Calculated properties

Within GW (G0W0 from PBE), Al4As2PSb in P-42m, tetragonal is found to have a calculated band gap of 1.16 eV.
Within PBEsol, HgMg2SeTe2 in P3m1, trigonal is found to have a heat of formation of -0.67 eV per atom.
FeLiPt2 in P4/mmm, tetragonal was studied in rSCAN (remark: not the ground state; doubtful: it includes the strain energy of another functional's geometry), where its heat of formation equals -0.45 eV per atom.
Within PET-OMat-S (machine-learned potential), Mg3O4Zn in Pm-3m, cubic (uniaxially strained by -4.5% along [111]) is found to have an energy relative to the unstrained structure of 18.28 meV per atom and a uniaxial stress σ (positive in tension) of -13.04 GPa.
ScN in P63/mmc was studied in BLYP, where its wavenumber of the lowest-lying optical phonon at the Brillouin zone centre (negative if imaginary) equals 184.2 cm-1.
Al3Ga2InN6 in P3m1, trigonal was studied in PBEsol, where its directional harmonic mean hole mass ⟨1/m_h*⟩⁻¹ equals 0.667 m₀.
Within r2SCAN, NiAs-type AuSn (uniaxially strained by -2% along [11-20]) (remark: doubtful) is found to have an energy relative to the unstrained structure of 0.538 meV per atom.
Within PBE, O6PbSrTi2 in I-42m, tetragonal (using the SrCaTi2O6 cell parameters) is found to have a mean distance to the closest neighbouring atom of 2.087 angstrom and a Pb-site bond length averaged over the 8 nearest neighbours of 2.685 angstrom.
In experiments on NiAl (Pm-3m), the volume is 11.96 Å³/atom (diffraction). nickel monoaluminide in P213, cubic was studied in EAM (force field), where its V/N equals 14.2 Å³/atom.
L11 CuNi (biaxially strained by +2% in the (0001) plane) was studied in PBE (remark: doubtful), where its mean density of states in a window of roughly ±0.2 eV centred on E_F equals 0.885 states/eV per atom and its spin polarization near the Fermi level equals -24.95 %.
Within PBE, CdMgO6Zn4 in Cm, monoclinic is found to have a heat of formation of -1.54 eV per atom.
In the lab, unstrained ZrO2 (baddeleyite, P21/c) shows a size of the birefringence of 0.07 (greatest minus least index). In the lab, unstrained ZrO2 (phase not stated) shows an electronic permittivity of 4.8 (refractive index squared) and a refractive index of 2.05 (at 525 nm, approximate, for 500-550 nm). Within PBEsol, anatase-type zirconium oxide in I41/amd, tetragonal (uniaxially strained by +3% along [001]) is found to have a wavenumber of the lowest-lying optical phonon at the Brillouin zone centre (negative if imaginary) of 115.2 cm-1, an average high-frequency dielectric constant of 4.468, a directionally averaged long-wavelength refractive index of 2.114 and a signed birefringence (n_ε − n_ω) of -0.049.